Q: What does r2SCAN+rVV10 give for delafossite InAgO2 (space group R-3m, rhombohedral) (+2.4% [11-20]/[0001] shear strain)?
A: The calculated band gap is 0.67 eV.
Measurements on unstrained InAgO2 (3-layer polytype, R-3m) find a band gap of 2.05 eV (powder, diffuse reflectance).

Task: estimate the HISS+SOC result for monoclinic In3AsS3 (space group P21/m, monoclinic) (remark: doubtful).
Answer: calculated band gap 0.52 eV

Task: estimate the DFT-r2SCAN result for orthorhombic Al2Cu2IrPt (space group Fmm2, orthorhombic).
Answer: density of states within about 0.2 eV of the Fermi energy 0.470 states/eV per atom

Q: What does SG4 give for NaCl-type InTe (P = 1.5 GPa)?
A: The B_0 is 58 GPa.
As measured, InTe (6-coordinate, Fm-3m) at ambient pressure has a bulk modulus of 69.7 GPa.

Task: estimate the DFT-r2SCAN result for Bi2RuAlO6 (space group R-3).
Answer: cell parameter a 5.612 Å, lattice parameter c 12.84 Å, crystallographic density D_x 9.132 g/cc, nearest-neighbor distance averaged over all atoms 2.025 Å, min. Bi–1NN distance 2.395 Å and longest Bi bond length in the first coordination shell 2.398 Å

Task: estimate the PET-MAD-S 1.6+D3(BJ) (machine-learned potential) result for cubic Li4HF3 (space group Pm-3m, cubic).
Answer: speed of sound (longitudinal, polycrystalline) 7.902 km s⁻¹, transverse acoustic velocity v_T in polycrystalline form 4.968 km s⁻¹ and Debye temperature from elastic constants 822.2 K

Task: estimate the DFT-PBEsol result for monoclinic In2CaSiO6 (space group Cc, monoclinic) (P = 8 GPa).
Answer: calculated E_g (direct) 2.445 eV

Task: estimate the vdW-DF-cx result for monoclinic MoV2WSe8 (space group Cm, monoclinic) (ε_biax = -2.4% in the (100) plane).
Answer: density of states within about 0.4 eV of the Fermi energy 0.433 states/eV per atom

Task: estimate the vdW-DF2 result for TiNb4 (space group C2/m).
Answer: density of states within about 0.2 eV of the Fermi energy 1.634 states/eV per atom

Q: What does DFT (LDA) give for triclinic Hg4Se3S (space group P-1, triclinic)?
A: The harmonic mean of the directional hole effective masses is 0.685 mₑ.

Q: What does WC give for Ca3SnSe4 (space group P4/mmm)?
A: The calculated E_g (direct) is 0.270 eV.

Q: What does DFT-r2SCAN give for cubic Pd2HfLi (space group Fm-3m, cubic) (lattice fixed to that of MgHfPd2)?
A: The nearest-neighbor distance averaged over all atoms is 2.805 Å and the average of the 8 shortest interatomic distances from the Li site is 2.805 Å.